tetragonal TiPd2 (I4/mmm, No. 139), -3% uniaxial strain along [001], other dimensions held / PBEsol / lowest optical phonon at the zone centre (negative if imaginary) 156.1 cm⁻¹
half-Heusler LiCdSb / PBEsol / lowest optical phonon at the zone centre (negative if imaginary) 131.3 cm⁻¹ / mean lattice thermal conductivity at 300 K 4.011 W/(m K) / mean lattice thermal conductivity at 300 K with a single isotope of each element 4.058 W/(m K) [experiment: thermal conductivity 3.2 W/(m K) (polycrystal, 303 K, less the electrons' part, laser flash)]
monoclinic SrH2PbO2BrCl (Cm, No. 8), +3% uniaxial strain along [100] / PBEsol / lowest optical phonon at the zone centre (negative if imaginary) 46.16 cm⁻¹ / mean electronic relative permittivity 3.887 / long-wavelength refractive index (mean over directions) 1.972
monoclinic Sr2LuSbO6 (C2/m, No. 12), on the lattice of Sr2LuBiO6 / r2SCAN / lowest optical phonon at the zone centre (negative if imaginary) 49.86 cm⁻¹ / mean electronic relative permittivity 3.779 / long-wavelength refractive index (mean over directions) 1.944
cubic In4Au4BiSb3 (P-43m, No. 215) / MACE-MPA-0 (machine-learned potential) / lowest optical phonon at the zone centre (negative if imaginary) 21.31 cm⁻¹
orthorhombic Ba2Au2Sn (Immm, No. 71), +3% biaxial strain in the (100) plane, other dimensions held / PBEsol / lowest optical phonon at the zone centre (negative if imaginary) 49.42 cm⁻¹
Zr4SSe7 (P3m1) / rVV10 / lowest optical phonon at the zone centre (negative if imaginary) 17.45 cm⁻¹
rhombohedral CdZn2In2O6 (R3m, No. 160) / r2SCAN / lowest optical phonon at the zone centre (negative if imaginary) 42.24 cm⁻¹